First-principles data

When CN3V4 [P3m1] (at p = 4.5 GPa) is calculated with r2SCAN, the D(E) averaged from about 0.2 eV below to about 0.2 eV above EF is 0.638 states/eV per atom.

When O2PbSTi [P4/mmm] is calculated with PBE, the formation energy per atom is -1.71 eV per atom.

When CrS2Se2W [P3m1] (applied [11-20]–[0001] shear of +3.38%) is calculated with LAK (remark: doubtful: the gap is so narrow that the bands may be crossed or inverted), the theoretical lowest direct band-gap energy E_dir is 0.535 eV.

When AuCuO8Re2 [I-4] is calculated with PW91 (remark: doubtful: it includes the strain energy of another functional's geometry), the formation energy per atom is -1.09 eV per atom.

When CHfN2Ti2 [Imm2] (uniaxial strain ε = -0.5% along [100]) is calculated with LDA (VWN), the D(E) averaged from about 0.2 eV below to about 0.2 eV above EF is 0.361 states/eV per atom.

When MnO4W [Cmmm] (FM) is calculated with revPBE, the theoretical bandgap energy is 0.00 eV.

Experiment gives unstrained GaInP2 (alloy, F-43m) a band gap of 1.9 eV (295 K). When GaInP2 [Cm] (ε = +1.5% along [100], all other strain components zero) is calculated with PBE0@PBE, the theoretical lowest direct band-gap energy E_dir is 2.011 eV.

We ran PET-OMAD-S (machine-learned potential) on a sheet of TaWSe4 (+2.25% biaxial strain in its plane) and found that its energy difference ΔE with respect to the unstrained lattice is 12.35 meV per atom and its mean in-plane 2D stress (positive = tensile) is 2.634 N/m.